Computed values

sulvanite-type copper tantalum selenide, neutral Cu_Ta defect, supercell size: 32 atoms
functional: r²SCAN
mean outward shift of the defect site's first shell of neighbours: -0.041 Å
largest shift of a host atom: 0.063 Å

CrTiP [P-62m, hexagonal]
functional: GGA-PBEsol
lattice constant a: 6.344 Å
lattice constant c: 3.200 Å
density: 5.843 g/cm³
mean distance to the nearest neighbour: 2.379 Å
shortest distance between two atoms: 2.270 Å
measured: a = 6.4, c = 3.29 Å (diffraction)

LaAgF4 [R-3m], (11-20) surface, 6.2 Å film
functional: PBEsol+D3(BJ)
electron affinity: 2.31 eV

BiSnSbTe4 [R3m, rhombohedral], neutral Bi_Te defect (next to 3 Bi), relative to the pure elements, supercell of 28 atoms
functional: rev-vdW-DF2
defect formation energy: 0.56 eV

zinc-blende gallium(III) phosphide [F-43m, cubic], neutral Va_P defect, 32-site supercell, μ_P at the P-rich limit
functional: PET-OMat-S+D3(BJ) (machine-learned potential)
defect formation energy: 3.27 eV

ordered In0.8Ga0.2Te(100) surface [C2/m, monoclinic], slab thickness = 18.6 Å
functional: r²SCAN
calculated band gap: 0.00 eV

ordered Si0.5Ge0.5O2 [P63mc, hexagonal]
functional: DFT-LDA
remark: doubtful: it includes the strain energy of another functional's geometry
energy of mixing from SiO2 and GeO2 in the P63/mmc structure: 3.804 meV/atom

cesium tin triiodide [R-3m, rhombohedral]
functional: SCAN
calculated band gap: 0.39 eV